PET-MAD-S 1.6 (machine-learned potential) run on MgCdPt4Ga2 (Cmmm) (remark: doubtful: the cell and its end members may not have kept one structure) finished: formation energy referenced to the I4/mmm phases of MgPt2Ga and CdPt2Ga = 3.617 meV/atom
r²SCAN+D3(BJ) run on Ag2Ga2Se3Te (C2), Sb incorporated on the Se sublattice (SbSe) (site 1 of 2), 1 in 12 finished: ΔE_sub = 1.74 eV
r²SCAN+SOC run on BaMgAu2Ga (I-4m2), (100) surface, 8.9 Å film (remark: doubtful) finished: DOS near EF (about ±0.2 eV) = 0.468 states/eV per atom
vdW-DF-C09 run on AsBa4Sb3Y4 (Amm2) finished: DOS near EF (about ±0.4 eV) = 1.133 states/eV per atom
PBEsol run on Ag3CaSr2 (P-3m1), (10-10) surface plane, 4.6 Å film finished: E_surf = 0.63 J m⁻²
HISS run on stannite CdCu2Se4Sn, Ta incorporated on the Sn sublattice (TaSn), 1 in 4 (remark: doubtful: the moment doesn't fit the electron count, so bands are partly filled on this k-mesh) finished: theoretical widest gap in the density of states around EF = 0.542 eV, theoretical occupied-unoccupied gap = 0.000 eV, total spin magnetic moment of the cell = 0.750 μ_B, maximum local spin moment = 0.473 μ_B; vs experimental value: undoped CdCu2Se4Sn (I-42m): band gap = 0.96 eV
PET-OMat-S (machine-learned potential) run on Mo2NiPd11Zn2 (I4/mmm) finished: bulk elastic modulus = 169 GPa
r²SCAN+D3(BJ)-ATM run on NbO9Sr3Ti2 (P-3m1), neutral vacant O site (VO) (next to 2 Ti), 30-atom cell, from the pure elements finished: defect formation enthalpy ΔHf = 6.68 eV
PBEsol run on BaGa2Si2 (Cmcm), (110) surface plane, 11.9 Å film finished: E_vac − EF = 3.09 eV
SCAN+rVV10 run on Co2AlSi2 (P-3m1), Au substituting for Al, 1 in 6 finished: DOS near EF (about ±0.4 eV) = 0.365 states/eV per atom
optB88-vdW run on SnSi13 (I-4m2), neutral H interstitial, 28-atom cell, Sn-rich (remark: doubtful: it includes the strain energy of another functional's geometry) finished: defect formation enthalpy ΔHf = 1.49 eV
r2SCAN run on Mg2Pt3Zr (P-3m1) finished: a = 4.578 Å, c lattice constant = 11.12 Å
HISS run on Ge11Sn5 (P1) finished: DOS near EF (about ±0.4 eV) = 0.036 states/eV per atom
HSE06 run on InScZn (P63mc), neutral vacant Sc site (VSc), 36-atom cell, from the pure elements (remark: doubtful: it includes the strain energy of another functional's geometry) finished: defect formation enthalpy ΔHf = 2.79 eV
LDA run on AlGaN2Ti4 (P-6m2), (11-20) surface plane, 7.4 Å film finished: DOS near EF (about ±0.2 eV) = 0.626 states/eV per atom
HSE06 run on BaPo (Fm-3m), (110) surface plane, 12.5 Å film finished: average nearest-neighbour interatomic distance = 3.512 Å, film thickness measured between the outermost atomic centers = 10.18 Å, shortest nearest-neighbor distance = 3.450 Å